| crystal | symmetry | functional | remark | heat of formation [eV atom⁻¹] | expt. |
|---|---|---|---|---|---|
| BaV2O5(SeO3) | Pnma | DFT-PBEsol | - | -2.20 | - |
| orthorhombic palladium disulfide | - | DFT-HSE06 | - | -0.40 | formation enthalpy = -78 kJ/mol, or -0.27 eV per atom (give or take 0.044, at 298 K) |
| D023 hafnium trialuminide | - | DFT-PBEsol | - | -0.41 | formation enthalpy = -148 kJ/mol (give or take 0.021, at 300 K, by direct drop calorimetry) |
| potassium metasilicate (K2SiO3) | P2_1/c | DFT-HSE06 | it relaxed far from the starting structure | -2.40 | K2SiO3 (phase not stated): formation enthalpy = -372.5 kcal/mol, or -2.692 eV/atom (298 K) |
| inverse Heusler Fe2CoSi | F-43m | PET-OMATPES (a learned potential that was trained on r2SCAN), at its own relaxed structure and not DFT's | - | -0.33 | - |
| spinel mercury indium sulfide | - | DFT-r2SCAN | - | -0.64 | - |
| chalcopyrite copper indium telluride | - | r2SCAN+rVV10, corrected for spin-orbit coupling | - | -0.33 | formation enthalpy = -107.1 kJ/mol |
| orthorhombic aluminum tungstate | - | PBE+D3 | D3 may have made this false | -2.41 | - |
| GdIn3 | Pm-3m | rev-vdW-DF2 | - | -0.47 | - |
| β-barium orthotitanate | - | DFT-PBEsol | - | -3.09 | formation enthalpy = -2243 kJ/mol (298 K) |
| tetragonal LaOCl | P4/nmm | DFT-PBEsol | - | -3.25 | formation enthalpy = -1028 kJ/mol (powder, 298 K, oxide melt drop solution calorimetry) |
| hexagonal gallium(II) sulfide | - | HSE06+D3 | - | -0.77 | formation enthalpy = -209.2 kJ/mol (hexagonal, 298 K) |